{"compound": "Cu3AsSe4", "space_group": "P-43m, No. 215", "method": "DFT-PBEsol", "density of states within about 0.2 eV of the Fermi energy [states/eV per atom]": 0.411, "Voigt–Reuss–Hill shear modulus [GPa]": 20.74, "polycrystalline Young's modulus (Hill) [GPa]": 56.82, "elastic constant C11 [GPa]": 91.62, "elastic constant C12 [GPa]": 63.46, "elastic constant C44 [GPa]": 26.88, "experiment": "Cu3AsSe4 (I-42m): shear modulus 25.2 GPa (298 K, ultrasound), Young's modulus 70 GPa (298 K)"}
{"compound": "ThSi2-type YSi2", "space_group": "I41/amd, No. 141", "system": "biaxially strained by -1.5% in the (110) plane", "method": "DFT-r2SCAN", "density of states within about 0.2 eV of the Fermi energy [states/eV per atom]": 0.414, "strain-induced change in total energy [meV atom⁻¹]": 4.745, "avg. in-plane stress (+ = tension) [GPa]": -2.716}
{"compound": "MoP2", "space_group": "C2/m", "system": "on the lattice of NbP2", "method": "DFT-HSE06", "density of states within about 0.2 eV of the Fermi energy [states/eV per atom]": 0.210}
{"compound": "WMo3C4", "space_group": "P-6m2, No. 187", "method": "DFT-PBEsol", "density of states within about 0.2 eV of the Fermi energy [states/eV per atom]": 0.209, "Voigt–Reuss–Hill shear modulus [GPa]": 265.6, "polycrystalline Young's modulus (Hill) [GPa]": 647.0, "elastic constant C11 [GPa]": 671.0, "elastic constant C12 [GPa]": 229.4, "elastic constant C13 [GPa]": 186.2}
{"compound": "BaPt2As", "space_group": "I-42d, No. 122", "system": "ε_[110] = -1%, uniaxial", "method": "r²SCAN+SOC", "remark": "doubtful", "density of states within about 0.2 eV of the Fermi energy [states/eV per atom]": 0.308}
{"compound": "Zr2NiSi2", "space_group": "Immm", "method": "DFT-r2SCAN", "density of states within about 0.2 eV of the Fermi energy [states/eV per atom]": 0.642}
{"compound": "Ba2MnZn2As2O2", "space_group": "I4/mmm", "method": "DFT-r2SCAN", "density of states within about 0.2 eV of the Fermi energy [states/eV per atom]": 0.052, "electron spin polarization in an energy window around EF [%]": 44.07, "highest spin magnetic moment among all atomic sites [Bohr magnetons]": 4.176}
{"compound": "Zr4InO2Se", "space_group": "P-6m2, No. 187", "method": "WC", "density of states within about 0.2 eV of the Fermi energy [states/eV per atom]": 0.639}
{"compound": "RuIrAu2", "space_group": "I-4m2, No. 119", "method": "DFT-HSE06", "density of states within about 0.2 eV of the Fermi energy [states/eV per atom]": 0.778, "mean Fermi velocity ⟨vF⟩ [10⁵ m/s]": 3.609, "Voigt–Reuss–Hill shear modulus [GPa]": 63.70, "polycrystalline Young's modulus (Hill) [GPa]": 176.1, "elastic constant C11 [GPa]": 317.8, "elastic constant C12 [GPa]": 218.9}
{"compound": "Ta2TiVC4", "space_group": "Pmm2, No. 25", "method": "WC", "density of states within about 0.2 eV of the Fermi energy [states/eV per atom]": 0.863}
{"compound": "BaNbAuAs2", "space_group": "I-4m2", "system": "on the lattice of BaNbNiAs2", "method": "rSCAN", "density of states within about 0.2 eV of the Fermi energy [states/eV per atom]": 0.832}
{"compound": "Nb2CdCl6", "space_group": "C2/m, No. 12", "method": "r²SCAN+D3(BJ)", "density of states within about 0.2 eV of the Fermi energy [states/eV per atom]": 0.301}
{"compound": "NbTa2Mo", "space_group": "Fm-3m", "method": "DFT-HSE06", "density of states within about 0.2 eV of the Fermi energy [states/eV per atom]": 0.933, "mean Fermi velocity ⟨vF⟩ [10⁵ m/s]": 6.908}
{"compound": "BaCuInSn", "space_group": "R3m, No. 160", "system": "at the lattice parameters of BaPdInSn", "method": "DFT-PBEsol", "density of states within about 0.2 eV of the Fermi energy [states/eV per atom]": 0.517, "mean Fermi velocity ⟨vF⟩ [10⁵ m/s]": 3.928, "unscreened plasma energy averaged over polarisation directions [eV]": 3.016, "free-carrier plasma energy in the ab plane [eV]": 3.345, "c-axis Drude plasma frequency [eV]": 2.216, "orientation-averaged ρλ product [10⁻¹⁶ Ω m²]": 27.72}
{"compound": "Zr2Al", "space_group": "I4/mmm, No. 139", "system": "at the lattice parameters of Ti2Al", "method": "DFT-r2SCAN", "density of states within about 0.2 eV of the Fermi energy [states/eV per atom]": 0.670, "mean Fermi velocity ⟨vF⟩ [10⁵ m/s]": 4.522, "unscreened plasma energy averaged over polarisation directions [eV]": 5.061, "free-carrier plasma energy in the ab plane [eV]": 5.700, "c-axis Drude plasma frequency [eV]": 3.444, "orientation-averaged ρλ product [10⁻¹⁶ Ω m²]": 9.818}
{"compound": "D019 Fe3Ga", "space_group": "P63/mmc, No. 194", "system": "+1.6% [0001] uniaxial strain, lateral dimensions fixed", "method": "DFT-HSE06", "density of states within about 0.2 eV of the Fermi energy [states/eV per atom]": 0.398, "electron spin polarization in an energy window around EF [%]": -29.16, "highest spin magnetic moment among all atomic sites [Bohr magnetons]": 3.102, "experiment": "unstrained Fe3Ga (Fm-3m): ordered moment 1.5 μB (for Fe, 298 K, site A)"}
{"compound": "AuPd2In", "space_group": "P4/mmm, No. 123", "method": "TPSS", "density of states within about 0.2 eV of the Fermi energy [states/eV per atom]": 0.193, "mean Fermi velocity ⟨vF⟩ [10⁵ m/s]": 6.279}
{"compound": "Hf2Ti2CN3", "space_group": "P-3m1, No. 164", "method": "r²SCAN+rVV10", "density of states within about 0.2 eV of the Fermi energy [states/eV per atom]": 0.289}
{"compound": "VRh", "space_group": "Cmmm, No. 65", "system": "biaxially strained by +4.5% in the (100) plane", "method": "MS2", "density of states within about 0.2 eV of the Fermi energy [states/eV per atom]": 0.517, "mean Fermi velocity ⟨vF⟩ [10⁵ m/s]": 3.047}
{"compound": "LaInAl3", "space_group": "I4mm, No. 107", "method": "DFT-HSE06", "density of states within about 0.2 eV of the Fermi energy [states/eV per atom]": 0.457}
{"compound": "LaHfNi2Ge2", "space_group": "P-3m1", "system": "on the lattice of LaTiNi2Ge2", "method": "LAK", "density of states within about 0.2 eV of the Fermi energy [states/eV per atom]": 0.494}
{"compound": "cubic perovskite SrFeO3", "space_group": "Pm-3m", "method": "DFT-HSE06", "density of states within about 0.2 eV of the Fermi energy [states/eV per atom]": 0.077, "electron spin polarization in an energy window around EF [%]": 100, "highest spin magnetic moment among all atomic sites [Bohr magnetons]": 3.637, "experiment": "ordered moment 2.96 μB (cubic perovskite, single crystal, for Fe, 2 K, single-crystal neutron diffraction)"}
{"compound": "TiNb5", "space_group": "Cmmm, No. 65", "system": "at 7.5 GPa", "method": "HSE03", "density of states within about 0.2 eV of the Fermi energy [states/eV per atom]": 1.189}
{"compound": "Nb3Mo5", "space_group": "Cmmm", "method": "DFT-r2SCAN", "density of states within about 0.2 eV of the Fermi energy [states/eV per atom]": 0.525}
{"compound": "L12 Pt3Cd", "system": "at the lattice parameters of Pt3In", "method": "AM05", "remark": "doubtful", "density of states within about 0.2 eV of the Fermi energy [states/eV per atom]": 0.985, "mean Fermi velocity ⟨vF⟩ [10⁵ m/s]": 3.967}
{"compound": "BaGe2", "space_group": "P-3m1", "method": "DFT-PBEsol", "density of states within about 0.2 eV of the Fermi energy [states/eV per atom]": 0.164, "mean Fermi velocity ⟨vF⟩ [10⁵ m/s]": 4.273}
{"compound": "Mg2Pd2Al", "space_group": "Immm, No. 71", "method": "DFT-PBEsol", "density of states within about 0.2 eV of the Fermi energy [states/eV per atom]": 0.373, "Voigt–Reuss–Hill shear modulus [GPa]": 35.50, "polycrystalline Young's modulus (Hill) [GPa]": 94.44, "unscreened plasma energy averaged over polarisation directions [eV]": 6.709, "orientation-averaged ρλ product [10⁻¹⁶ Ω m²]": 10.26, "Poisson's ratio (Voigt–Reuss–Hill average)": 0.330}
{"compound": "WIr4Al3", "space_group": "P4/mmm, No. 123", "system": "at the lattice parameters of WCu4Al3", "method": "DFT-HSE06", "remark": "doubtful: it relaxed to a cell whose proportions differ from the given one's by over 8%", "density of states within about 0.2 eV of the Fermi energy [states/eV per atom]": 0.116}
{"compound": "Ag4CdN2", "space_group": "R-3m", "method": "DFT-PBEsol", "density of states within about 0.2 eV of the Fermi energy [states/eV per atom]": 0.322}
{"compound": "Pt5Cd", "space_group": "Cmmm, No. 65", "method": "GAM", "density of states within about 0.2 eV of the Fermi energy [states/eV per atom]": 1.109}
{"compound": "Cu3ZnGa2", "space_group": "P4/mmm, No. 123", "method": "DFT-PBEsol", "density of states within about 0.2 eV of the Fermi energy [states/eV per atom]": 0.234}
{"compound": "AgIr7", "space_group": "P4/mmm, No. 123", "system": "biaxially strained by -0.5% in the (110) plane", "method": "WC", "density of states within about 0.2 eV of the Fermi energy [states/eV per atom]": 0.871}